Calculations on Cd4ZnS5 (I-4m2) with DFT (PBEsol) (remark: doubtful) yield a static dielectric constant of 9.8.

With DFT (r2SCAN), we obtain for ScCs2I5 (P4/mmm) (+1.5% strain along the [001] axis, no transverse cell relaxation) (remark: doubtful) a hole mass (harmonic mean over directions) of 0.934 m_e.

Calculations on Ni3IrTi4 (R-3m) (+1.6% (0001) biaxial strain, out-of-plane dimension fixed) with DFT (LDA) yield a density of states within about 0.2 eV of the Fermi level of 1.357 states/eV per atom.

With DFT (PBEsol), we obtain for AlMn8 (I4/mmm) a computed band gap of 0.00 eV.

With DFT (r2SCAN), we obtain for CrRbSe2 (R-3m) a lowest optical phonon at the zone centre (negative if imaginary) of 76.35 cm⁻¹.

With DFT (PBEsol), we obtain for Al2In4Sb3As3 (P-4m2) a shear modulus (Hill average) of 25.24 GPa, a Young's modulus (Hill average) of 65.23 GPa, an elastic constant C11 of 90.51 GPa, an elastic constant C12 of 26.30 GPa, an elastic constant C13 of 40.66 GPa and an elastic constant C33 of 74.59 GPa.

Calculations on ZnPbSe2 (C2/m) with DFT (r2SCAN) yield a density of 7.305 g/cm³, a mean distance to the nearest neighbour of 2.735 Å, a lattice constant a of 13.31 Å, a lattice constant b of 4.007 Å, a lattice constant c of 7.449 Å and a β of the conventional cell of 99.82 °.

Calculations on Au2Lu (P6/mmm) with hybrid DFT (HSE06) yield a density of states within about 0.4 eV of the Fermi level of 0.493 states/eV per atom.

Calculations on GaZn5Sc2 (Amm2) with MACE-MPA-0 (machine-learned potential) yield a volume of 16.6 Å³ per atom.

Calculations on RuCu3Ti2 (Cmmm) with HSE12s yield a density of states within about 0.2 eV of the Fermi level of 0.599 states/eV per atom.

With DFT (LDA), we obtain for PbGeIn2F10 (C2) a hole mass (harmonic mean over directions) of 3.540 m_e.

Calculations on Sn4CoRuCa2 (Amm2) (ε_biax = +1.5% in the (001) plane) with HISS+SOC (remark: doubtful: the cells may be in different spin or electronic states, so their differences needn't come from the stated change) yield a density of states within about 0.2 eV of the Fermi level of 0.433 states/eV per atom.

With HSE06+D3, we obtain for C20H18 (C2) (+1.2% biaxial strain in the (001) plane) a volume of 9.0 Å³ per atom. Measurements on unstrained C20H18 (C2) find a volume of 9.16 Å³/atom (130 K, diffraction).

Calculations on ZnTiN2 (I-42d) with DFT (PBEsol) yield an electron effective mass of 0.70 electron masses.

With DFT (PBEsol), we obtain for Ga4V2Sc (I4/mmm) a volume of 15.0 Å³ per atom.

With hybrid DFT (HSE06), we obtain for CuLuO2 (R-3m) ([1-100] axis strained uniaxially by -0.8%) a mean transverse strain of 0.182 %.